DFT results

trigonal Al1 As1 Ga2 N2 (P3m1) by DFT-HSE06 => atomic volume 14 A^3/atom
hexagonal iron monogermanide, -3.6% uniaxial deformation along [1-100] by HSEsol => atomic volume 15 A^3/atom [expt.: unstrained FeGe (P213): volume = 12.89 Å³/atom (diffraction)]
cubic K1 Li1 O1 (F-43m) by rSCAN => atomic volume 16 A^3/atom
cubic Ba2 O6 Sc1 Zr1 (Fm-3m) by DFT-HSE06 => atomic volume 15 A^3/atom